Calculated properties

r2SCAN gives Zr7PtB8N2 (P-6m2) a V/N of 12 Å^3/atom. r2SCAN+rVV10 gives CaZrS3 (R-3, no. 148) a D_calc of 3.19 g cm⁻³, a formation energy with respect to competing phases of 34 meV/atom and a cohesive energy E_c of 5.51 eV/atom. OFR2 gives FeGa (P4/mmm) a net magnetization of 0.0 μB per atom. Experimentally, MnCoSn (Ni2In type, P63/mmc) has a density of 9.17 g/cm³ (295 K, X-ray density, X-ray powder diffraction). r2SCAN predicts that MnCoSn (P4/nmm, no. 129) has a D_calc of 7.78 g cm⁻³, a cohesive energy E_c of 3.79 eV/atom and a DOS at the Fermi level of 0.511 per eV per atom. r2SCAN+rVV10 gives CaMgMo6S8 (P1, no. 1) an E_f of -1.1 eV/atom. r2SCAN predicts that Cs2Ni3Se4 (Ibam, no. 72) has a B_0 of 30 GPa. r2SCAN+rVV10 predicts that the CsScS2(10-14) surface (R-3m, no. 166) has an ionization potential of 4.3 eV. r2SCAN predicts that ErWO4Cl (C2/m, no. 12) has an E_f of -2.9 eV/atom. In the lab, TeO2 (alpha-TeO2 (paratellurite), P41212) shows a smallest direct gap of 3.79 eV (powder, diffuse reflectance spectroscopy). In the lab, TeO2 (phase not stated) shows a density of 5.89 g/cm³ (given as specific gravity). HSE06 predicts that TeO2 (Ia-3) has a computed minimum direct band gap of 2.77 eV, a D_calc of 5.40 g cm⁻³ and a formation energy with respect to competing phases of 85 meV/atom. r2SCAN predicts that ScCrO4Cl (P-1, no. 2) has a D_calc of 3.26 g cm⁻³ and a cohesive energy E_c of 5.27 eV/atom. r2SCAN gives FeNiSi4 (I4_1/amd, no. 141) a computed E_g of 0.0 eV. B3LYP predicts that Sn12Ge11TeO48 (P-1, no. 2) has a computed E_g of 2.0 eV.